Computed values

HgPbSn2Te4 in P2/m
functional: DFT-PBEsol
formation energy from the elements: -0.24 eV atom⁻¹

Sn<sub>2</sub>PbSi in #122, -1% uniaxial strain along [110]
functional: AM05
density of states within about 0.2 eV of the Fermi energy: 0.075 states/eV per atom

löllingite (iron diarsenide)
functional: DFT-PBEsol
formation energy from the elements: -0.35 eV atom⁻¹
experiment: formation enthalpy -44 kJ/mol (orthorhombic)

MoS<sub>3</sub> (molybdenum trisulfide) in #74
functional: DFT-PBEsol
density of states within about 0.4 eV of the Fermi energy: 0.628 states/eV per atom
Γ-point frequency of the computational cell's topmost phonon branch: 462.1 cm-1

Ac<sub>2</sub>Lu<sub>2</sub>Te<sub>5</sub>S in #8, -2.4% biaxial strain in the (010) plane
functional: optB86b-vdW
remark: doubtful: the gap is so narrow that the bands may be crossed or inverted
calculated min. direct gap: 0.638 eV

MgCdSSe in P3m1, at 1 GPa
functional: M06-SX
calculated bandgap energy: 2.37 eV

Cu<sub>2</sub>CdGeSe<sub>4</sub> (copper cadmium germanium selenide) in #82, on the lattice of Cu2ZnGeSe4
functional: B1WC
calculated min. direct gap: 1.098 eV
experiment: unstrained Cu2CdGeSe4 (I-42m): band gap 1.29 eV (300 K)

SrZn<sub>2</sub>AlSi in #44
functional: DFT-PBEsol
remark: without LO-TO splitting
top zone-centre optical mode: 339 cm-1

RuRhPt<sub>2</sub> in #123
functional: rSCAN
remark: doubtful: it includes the strain energy of another functional's geometry
formation energy from the elements: 0.06 eV atom⁻¹

Ga<sub>4</sub>PAsSb<sub>2</sub> in #25
functional: SevenNet-0+D3(BJ) (machine-learned potential)
volume per atom: 24.7 Å³ per atom

Hf<sub>2</sub>VAu in #123
functional: PET-OMat-S (machine-learned potential)
softest optical mode frequency at q = 0 (negative if unstable): 87.62 cm-1

HfAg in P21/m, on the lattice of HfPd
functional: HSE12s
density of states within about 0.2 eV of the Fermi energy: 0.719 states/eV per atom
average v<sub>F</sub>: 3.321 10⁵ m/s

KNaPb<sub>2</sub>Br<sub>6</sub> in #146, +0.8% uniaxial strain along [1-100]
functional: DFT-PBEsol
remark: without LO-TO splitting
top zone-centre optical mode: 145 cm-1

MgHfCuZn in #44
functional: DFT-PBEsol
volume per atom: 16.1 Å³ per atom

Ti<sub>2</sub>MoSb in #123
functional: DFT-r2SCAN
density of states within about 0.2 eV of the Fermi energy: 0.731 states/eV per atom
average v<sub>F</sub>: 3.465 10⁵ m/s
Drude ħω_p (rms average over x, y and z): 4.219 eV
Drude plasma frequency for light polarized in the basal plane: 3.854 eV
ħω_p,c: 4.868 eV
(ρλ)_avg over directions: 12.50 10⁻¹⁶ Ω m²

Re<sub>3</sub>Si<sub>4</sub> in #139, at 16 GPa
functional: HISS+SOC
calculated bandgap energy: 0.00 eV

β-zirconium molybdate
functional: r²SCAN+SOC
calculated min. direct gap: 3.396 eV

SrCd<sub>3</sub>S<sub>4</sub> in #123
functional: DFT-PBEsol
G<sub>Hill</sub>: 33.54 GPa
VRH-averaged elastic modulus E: 86.67 GPa
elastic stiffness constant C<sub>11</sub>: 106.0 GPa
elastic stiffness constant C<sub>12</sub>: 52.49 GPa
elastic stiffness constant C<sub>13</sub>: 42.76 GPa
elastic stiffness constant C<sub>33</sub>: 139.9 GPa

AuAlS<sub>2</sub> in #166
functional: DFT-PBEsol
volume per atom: 19.1 Å³ per atom

Li<sub>3</sub>Cu in #225
functional: r²SCAN+D3(BJ)-ATM
volume per atom: 14.6 Å³ per atom

AgAlS2 in R-3m, +2% biaxial strain in the (0001) plane
functional: DD-RSH-CAM
calculated bandgap energy: 3.08 eV
experiment: AgAlS2 (I-42d): band gap 3.19 eV (the energy of the direct band-edge exciton, at 300 K, by thermoreflectance spectroscopy, on a single crystal)

cubic perovskite barium zirconate, +4.5% shear strain between [110] and [001]
functional: DFT-r2SCAN
softest optical mode frequency at q = 0 (negative if unstable): 85.38 cm-1
average high-frequency dielectric constant: 4.492
static refractive index n(0) averaged over directions: 2.119
experiment: unstrained BaZrO3 (Pm-3m): electronic permittivity 4

MgLu<sub>3</sub>C in #221
functional: DFT-HSE06
density of states within about 0.2 eV of the Fermi energy: 0.535 states/eV per atom

Ta<sub>3</sub>NbCr<sub>2</sub> in #123, on the lattice of Ta3NbMo2
functional: DFT-PBEsol
remark: without LO-TO splitting
top zone-centre optical mode: 238 cm-1